Formula	Space group	measured	Method	Result
Ag$_3$NaCs$_2$F$_{12}$	R$\bar{3}$	-	r²SCAN	m$_h$* (ab plane) 4.2 mₑ; hole effective mass along the c axis 45 mₑ
Cu3TaTe4	P-43m	-	r2SCAN+rVV10	first-order pressure coefficient of the electronic gap -39.4 meV/GPa; calculated change in band gap per unit volumetric strain 1.50 eV; calculated a$_V$ (lowest direct gap) 0.50 eV; K 38.1 GPa
Cs$_3$Mo$_4$O$_{16}$P$_3$	P1	-	r2SCAN+U shifted to the HSE06 gap	static index of refraction (electronic only) 1.74; electronic contribution to the dielectric constant 3.02; index of refraction n for 589 nm light 1.68; birefringence in the long-wavelength limit 0.030; birefringence (λ = 589 nm) 0.135; E$_{onset}$ (direct absorption, α = 1/μm) 1.59 eV
Y$_3$LaSb$_4$	Cmmm	-	r2SCAN+rVV10	La 5d orbital occupancy per atom 2.1; La 4f orbital occupancy per atom 0.2; lanthanum 4f band centre (filled states only, Fermi level at zero) -1.43 eV; Y 4d orbital occupancy per atom 1.9; Sb 5s orbital occupancy per atom 1.5; antimony 5s band centre (filled states only, Fermi level at zero) -8.93 eV
Ga$_2$InPd$_8$	C2/m	-	r²SCAN	reflectivity for light of wavelength 450 nm 53 %; reflectivity for light of wavelength 550 nm 58 %; reflectivity for light of wavelength 633 nm 61 %; reflectivity for light of wavelength 650 nm 61 %
Re$_2$Sc	P6$_3$/mmc	volume 17.23 Å³/atom (diffraction)	r²SCAN	volume per atom 17.1 Å^3/atom
Al$_{15}$Pt$_6$Sc$_2$	Cmcm	-	r²SCAN	Sc 3d orbital occupancy per atom 1.9; scandium 3d band centre (filled states only, Fermi level at zero) -1.67 eV; Pt 5d orbital occupancy per atom 9.0; platinum 5d band centre (filled states only, Fermi level at zero) -4.47 eV; Al 3p orbital occupancy per atom 2.2; aluminum 3p band centre (filled states only, Fermi level at zero) -3.66 eV
Co4Ni7Cu	P-3m1	-	r²SCAN	smallest cobalt–cobalt separation d$_{min}$ 2.46 Å; nearest-neighbour Co–Ni distance 2.46 Å; smallest copper–copper separation d$_{min}$ 2.46 Å; smallest nickel–nickel separation d$_{min}$ 2.46 Å